Computed values

Calculations on rutile SnO2 in P42/mnm (+3.38% shear strain between [100] and [001]) with DFT-PBEsol yield a theoretical smallest direct gap of 0.868 eV. In experiments on unstrained SnO2 (rutile, P42/mnm), the band gap is 3.8 eV (powder, UV-vis-NIR diffuse reflectance).
With PBE+D3, we obtain for the magnesium tin oxide MgSn3O4 in Cm (remark: doubtful: it includes the strain energy of another functional's geometry) a formation energy of -1.6 eV per atom.
With PET-OMAD-S (machine-learned potential), we obtain for AsGaInSb in Pmm2 a bulk modulus of 50 GPa.
Calculations on open-framework elemental silicon (Si24) in Cmcm (biaxially strained by -3% in the (100) plane) with DFT-PBEsol yield an energy relative to the unstrained cell of 23.97 meV/atom and a mean in-plane stress, positive in tension of -6.006 GPa.
With DFT-PBEsol, we obtain for Zr3Ti4N7 in C2/m a shortest distance from N to its first shell of neighbours of 2.110 Å and a longest distance from N to its first shell of neighbours of 2.290 Å.
With DFT-PBEsol, we obtain for the cesium zinc tin sulfide Cs6ZnSnS6 in Cm ((100) in-plane biaxial strain of +2.4%, no out-of-plane cell relaxation) an electron effective mass of 0.40 electron masses.
Calculations on the tungsten molybdenum oxide WMoO6 in Pmm2 with PBE+rVV10L+U (remark: doubtful) yield an electron effective mass of 0.25 electron masses.
Calculations on GeN8Si5 in Pm (biaxially strained by -3.6% in the (100) plane) with PET-MAD-S 1.6 (machine-learned potential) yield a volume of 10 Å³ per atom.